Within r²SCAN+rVV10, Co2ZnMg2O5 (Imm2) is found to have a mean atomic volume of 11.7 Å^3/atom. Co2SrGeP (I4mm) was studied in PBEsol, where its c33 equals 67.81 GPa, its c44 equals 61.62 GPa, its polarization-averaged intraband plasma energy equals 3.609 eV, its ab-plane unscreened plasma frequency equals 3.659 eV, its free-carrier plasma energy in the c direction equals 3.507 eV and its orientationally averaged ρλ figure of merit equals 15.58 10⁻¹⁶ Ω m². Within vdW-DF-cx, IrSnF6 (R-3) is found to have a mean atomic volume of 14.0 Å^3/atom. Within LDA, Si3GeSn2 (I-4m2) is found to have a G_VRH of 44.69 GPa, a modulus of elasticity (Hill average) of 110.3 GPa, a c11 of 135.1 GPa, a c12 of 24.25 GPa and a c13 of 47.74 GPa. SnSi5 (Imm2) (-3% uniaxial strain along [001]) was studied in r²SCAN, where its mean atomic volume equals 21.9 Å^3/atom. Ga2In2PSb3 (P3m1) was studied in r²SCAN, where its unit cell dimension a equals 4.357 Å, its c-axis length equals 14.40 Å, its mass per unit volume equals 5.369 g/cm3 and its average nearest-neighbor distance equals 2.600 Å. Ga2Al2N3P (P3m1) (+0.8% biaxial strain in the (0001) plane) was studied in r²SCAN, where its electronic DOS in a window of about ±0.2 eV centered on the Fermi energy equals 0.035 states/eV per atom, its strain energy equals 1.626 meV per atom and its ⟨σ∥⟩ (tension positive) equals 2.592 GPa. Mg3Si2 (P4/mbm) was studied in PBEsol, where its mean atomic volume equals 18.9 Å^3/atom. PbSi4C5 (I-4m2) was studied in BLYP (remark: doubtful: it includes the strain energy of another functional's geometry), where its formation energy per atom equals 0.17 eV/atom. Pt2Mo-type VNi2 (Immm) (-0.8% biaxial strain in the (001) plane) was studied in HSE06, where its mean atomic volume equals 10.9 Å^3/atom. Experiment gives unstrained VNi2 (Immm) a volume of 11.57 Å³/atom (diffraction). Within PBEsol+SOC, Au3B2 (R-3c) (keeping the Pt3B2 lattice) is found to have an electronic DOS in a window of about ±0.2 eV centered on the Fermi energy of 0.346 states/eV per atom. SnW (P6/mmm) was studied in HSE06, where its calculated bandgap equals 0.00 eV. Sc2TeS (P63/mmc) (-3.6% biaxial strain in the (0001) plane) was studied in HSE06, where its mean atomic volume equals 19.8 Å^3/atom. Within rMS-RPBEl, In3Sc2YN6 (P-3m1) is found to have a calculated smallest direct gap of 1.223 eV. cobalt metastannate (R-3) was studied in HSE06, where its mass per unit volume equals 6.586 g/cm3, its average nearest-neighbor distance equals 2.035 Å, its unit cell dimension a equals 5.289 Å, its c-axis length equals 14.09 Å and its mean distance d_avg of the 6 nearest atoms from the Co site equals 2.152 Å. Within r²SCAN, RhRu2Al3 (P4/mmm) is found to have a formation energy per atom of -0.89 eV/atom. Within PET-OMAD-S (machine-learned potential), AgCu (P-6m2) is found to have a c44 of 40.11 GPa, a Hill-averaged Poisson ratio of 0.355, a polycrystalline longitudinal sound velocity of 4.328 km/s, a shear sound speed (polycrystalline) of 2.053 km/s and a Debye temperature from elastic wave velocities of 283.9 K. Within MACE-MPA-0 (machine-learned potential), PdRb2SeS (C2/m) is found to have a shear sound speed (polycrystalline) of 1.633 km/s and a Debye temperature from elastic wave velocities of 176.9 K. ZrCl3Br (Pmn21) was studied in B3LYP, where its calculated bandgap equals 5.43 eV. Within PBEsol, Ga2AuCu3Ca4 (Cm) (+1% (001) biaxial strain) (remark: without LO-TO splitting) is found to have a highest-frequency Γ mode without LO–TO splitting of 207 1/cm. SnSi7C8 (R3m) was studied in GFN1-xTB (tight binding), where its directionally averaged hole effective mass (harmonic mean) equals 1.653 m_0. PdSi2 (Fm-3m) was studied in PET-OMat-S (machine-learned potential) (remark: without LO-TO splitting), where its highest-frequency Γ mode without LO–TO splitting equals 239 1/cm. Within MACE-MPA-0+D3(BJ) (machine-learned potential), bismuth telluride (C2/m) is found to have a highest Γ-point phonon frequency of the simulation cell of 159.0 1/cm. rhombohedral zinc indium sulfide (R3m) (+1% (0001) biaxial strain) was studied in r²SCAN+D3(BJ), where its min. optical phonon freq. at Γ (imag. as negative) equals 34.73 1/cm. CaMgFe4O6 (C2/m) was studied in r²SCAN, where its formation energy per atom equals -1.83 eV/atom. Within r²SCAN, wurtzite beryllium sulfide (P63mc) (pressure: 4.5 GPa) is found to have a unit cell dimension a of 3.387 Å, a c-axis length of 5.589 Å, a mass per unit volume of 2.457 g/cm3, an average nearest-neighbor distance of 2.079 Å, a distance from sulfur to the closest atom in its first coordination shell of 2.079 Å and a longest S bond length in the first coordination shell of 2.088 Å. When BeS (ZnS type, F-43m) at ambient pressure is measured, the density is 2.36 g/cm³. Al3NiCo2 (P4/mmm) was studied in PBEsol, where its mean atomic volume equals 11.4 Å^3/atom. Within r²SCAN, Cd4MgS2Se3 (Imm2) (-3% (001) biaxial strain) is found to have a min. optical phonon freq. at Γ (imag. as negative) of 32.87 1/cm, a mean electronic dielectric constant ε∞ of 5.631 and a directionally averaged long-wavelength refractive index of 2.373. Within EAM (force field), Au2Mo3Ta (Amm2) (remark: doubtful: it relaxed to a cell whose proportions differ from the given one's by over 8%) is found to have a mean atomic volume of 16.8 Å^3/atom. zinc-blende aluminum phosphide (uniaxial strain ∥ [110]: +2%, transverse dimensions constant) was studied in r²SCAN, where its strain energy equals 4.227 meV per atom and its longitudinal stress in uniaxial tension (+) or compression (−) equals 3.271 GPa. Within MACE-MPA-0 (machine-learned potential), sodium bismuth sulfide (R-3m) is found to have a min. optical phonon freq. at Γ (imag. as negative) of 89.33 1/cm. Within mBJ, InKO2 (R3m) is found to have a calculated bandgap of 4.24 eV.